Computed values

Crystal; Space group; Case; Method; Volume per atom [Å^3/atom]; lab value
SiC; No. 136; -3% axial strain in the [100] direction; vdW-DF3-opt1; 10.7; unstrained SiC (27-layer polytype, R3m): volume 10.34 Å³/atom (diffraction)
Pb4S2SeTe; No. 12; -; GGA-PBEsol; 28.1; -
Li2AgSn intermetallic; No. 216; -; PET-OMAD-S (machine-learned potential); 17.0; volume 17.58 Å³/atom (diffraction)
ScInTe3 (scandium indium telluride); No. 11; -; GGA-PBEsol; 32.6; -